DFT results

crystal  space group  case  functional  remark  result  expt.
tetragonal Al1 Cs2 Cu1 F6  #123  -  HSE06 hybrid DFT  -  calculated direct band gap 4.59 eV  -
colquiriite-type LiCaVF₆  -  -  r2SCAN meta-GGA  -  E_f -3.6 eV per atom  -
rhombohedral B3 Na1 Si1  #166  -  GGA-PBE  -  atomic volume 12 Å³/atom  -
tetragonal B2 Fe1 Mg2 Rh5  #127  -  r2SCAN meta-GGA  -  atomic volume 13 Å³/atom  -
cubic Ag1 K3 O1  #221  -  r2SCAN+rVV10  -  calculated direct band gap 0.73 eV  -
monoclinic B6 Ru1 Sc2  #10  -  GGA-PBE  -  B0 215 GPa  -
NiAs-type titanium monoselenide  -  -  r2SCAN meta-GGA  -  atomic volume 18 Å³/atom  volume = 17.06 Å³/atom (diffraction)
BiTh2ON  Cmme  species: O2  r2SCAN+rVV10  -  energy release (−ΔE) on reactive uptake of O₂ 10.06 eV per molecule; gravimetric O₂ uptake in the first step 2.3 %  -
orthorhombic La2 Ni8 P1  #38  -  r2SCAN meta-GGA  the magnetic order is undecided  highest magnetic moment on any atom 0.33 μ_B; μ_0M_s 0.00 T; Fermi-level spin polarization magnitude 0.0 %; magnetic energy difference ΔE = E_other − EFM (lowest-energy other order) -1 meV per magnetic atom  -
tetragonal As5 In2 Rb1 Sn2  #115  -  r2SCAN meta-GGA  -  ρ 5.12 g/cc; E_compound − E_competing phases 96 meV/atom; crystal binding energy relative to isolated atoms 2.91 eV per atom; N(EF) 0.17 per eV per atom  -
K2PdP2  Cmcm  -  r2SCAN+rVV10  -  atomic volume 26 Å³/atom  volume = 26.05 Å³/atom (diffraction)
tetragonal NaGdRe₄O₁₆·4H₂O  #118  -  r2SCAN+rVV10  -  ρ 4.88 g/cc; E_compound − E_competing phases 3 meV/atom; crystal binding energy relative to isolated atoms 5.06 eV per atom  -
NaLi2VO4  Pmn21  -  GGA-PBE  -  E_f -2.3 eV per atom  -
monoclinic Rb1 Se3 Ta1  #12  spin-restricted  r2SCAN+rVV10  -  ρ 6.09 g/cc; crystal binding energy relative to isolated atoms 4.52 eV per atom  -
tetragonal Cs2 F6 Mg1 Pd1  #139  -  HSE06 hybrid DFT  -  calculated direct band gap 3.87 eV  -
beta-tin germanium  -  -  HSE06 hybrid DFT  -  atomic volume 19 Å³/atom  Ge (Fd-3m): volume = 22.63 Å³/atom (diffraction)
BaReO3  P63/mmc  -  r2SCAN meta-GGA  -  ρ 8.91 g/cc; E_compound − E_competing phases 52 meV/atom; crystal binding energy relative to isolated atoms 5.93 eV per atom  -
cubic Ni1 Ti3  #223  spin-restricted  r2SCAN meta-GGA  -  E_f -0.2 eV per atom  -
AgHgSI  I212121  -  r2SCAN meta-GGA  -  calculated band gap Eg 0.9 eV  -
tetragonal Ir1 La1 Mg1 Si2  #129  -  GGA-PBE  -  E_f -0.8 eV per atom  -
rhombohedral Na1 Pt2 S3  #166  -  r2SCAN+rVV10  -  net magnetization 0.0 Bohr magnetons per atom  -
Ba2MgF6  Fm-3m  -  r2SCAN meta-GGA  -  ρ 5.16 g/cc; E_compound − E_competing phases 64 meV/atom; crystal binding energy relative to isolated atoms 5.24 eV per atom  -
orthorhombic magnesium tin nitride  #33  -  r2SCAN meta-GGA  -  electronic contribution to the dielectric constant from r2SCAN 5.46  -
orthorhombic I1 Sc1 Te1  #59  gap: HSE06, wavelength: 589, thickness: 500  r2SCAN+D4 with independent particles and HSE06's gap  -  IPA optical dielectric constant 7.29  -
rutile chromium dioxide  #136  -  r2SCAN meta-GGA  -  shear modulus 125 GPa; modulus of elasticity 321 GPa  -
L10 TiGa  -  -  GGA-PBE  -  E_f -0.5 eV per atom  -
NbCl4  C2/m  -  r2SCAN+D4  -  ρ 3.11 g/cc; E_compound − E_competing phases -15 meV/atom  density = 3.2 g/cm³ (monoclinic, 298 K)
monoclinic Cs4 S3 Te1 Zn2  #8  -  r2SCAN+rVV10  -  E_f -1.2 eV per atom  -
KUTaO6  F-43m  -  r2SCAN meta-GGA  -  calculated direct band gap 2.11 eV  -
tetragonal N1 O1 U1  #131  -  r2SCAN meta-GGA  -  ρ 11.75 g/cc; E_compound − E_competing phases 23 meV/atom; crystal binding energy relative to isolated atoms 6.97 eV per atom  -
orthorhombic lithium antimonate  #52  -  r2SCAN meta-GGA  -  atomic volume 11 Å³/atom  volume = 10.78 Å³/atom (diffraction)
orthorhombic Mo3 Sc2 Si4  #62  -  r2SCAN meta-GGA  -  E_f -0.7 eV per atom  -